DFT results

According to PBE, orthorhombic Pb4SSeTe2 [Pmm2] (+1.6% biaxial strain in (001), no Poisson relaxation) has a mean distance to the nearest neighbour of 3.101 Å, a shortest distance from S to its first shell of neighbours of 2.953 Å and a longest distance from S to its first shell of neighbours of 3.253 Å.

According to PW91, monoclinic hafnia has a volume of 11.8 Å³/atom. In the lab, it shows a volume of 11.53 Å³/atom (diffraction).

At the PBE level, monoclinic Y3Sc4N7 [C2/m] shows a volume of 12.9 Å³/atom.

According to LDA, Ge5C3 [Pmm2] has an energy of formation of 0.53 eV/atom.

According to PBEsol, tetragonal MoWO5 [I4mm] (remark: doubtful: it includes the strain energy of another functional's geometry) has an energy of formation of -1.91 eV/atom.

According to PET-MAD-S 1.6 (machine-learned potential), monoclinic Cd6Hg2MgZnTe10 [Pm] ((001) plane strained biaxially by -1%) has a volume of 34.0 Å³/atom.

At the PBE+D3(BJ) level, cinnabar (HgS) [P3221] (-2% biaxial strain in the (0001) plane) shows a volume of 23.2 Å³/atom. Experiment gives unstrained HgS (P3221) a volume of 23.55 Å³/atom (diffraction).

According to SevenNet-0 (machine-learned potential), monoclinic SnGe2Se3 [Cm] ((001) plane strained biaxially by +0.8%) has an energy relative to the unstrained cell of 0.387 meV/atom and a mean in-plane stress, positive in tension of 0.293 GPa.

At the PBEsol level, rutile manganese difluoride ((001) plane strained biaxially by +1.2%) (remark: not the ground state) shows a volume of 13.4 Å³/atom. Experimentally, unstrained MnF2 (P42/mnm) has a volume of 13.11 Å³/atom (diffraction).

At the RPBE level, SnSi3 [R3m] shows a lowest optical phonon at the zone centre (negative if imaginary) of 82.64 cm⁻¹.

According to PBEsol, monoclinic Li2MnO3 has a calculated smallest direct gap of 2.042 eV. In experiments on it, the band gap is 2.17 eV (powder, diffuse reflectance).

At the PBE level, monoclinic Mg2AlVO6 [Cc] shows a volume of 11.7 Å³/atom.

At the rigid-ion Morse (force field) level, trigonal Mg2ZnO3 [P-3m1] ((0001) plane strained biaxially by -0.8%) shows an energy relative to the unstrained cell of 1.381 meV/atom and a mean in-plane stress, positive in tension of -2.992 GPa.

At the PBE0@PBE level, monoclinic Sn2Zn2SSe3 [Pm] (pressurized to 2 GPa) shows a calculated band gap of 1.51 eV.

At the MACE-MPA-0 (machine-learned potential) level, monoclinic Zn2SiGeN4 [Pc] shows a bulk modulus of 180 GPa.

According to r2SCAN, trigonal ReVS4 [P-3m1] has a net moment of 0.20 μB/atom.